Simulation summary

[HSE06] Cd4SeS3 (R3m): volume = 26 Å³/atom
[r2SCAN] L12 NaPb3: volume = 29 Å³/atom [experimental value: volume = 29.13 Å³/atom (diffraction)]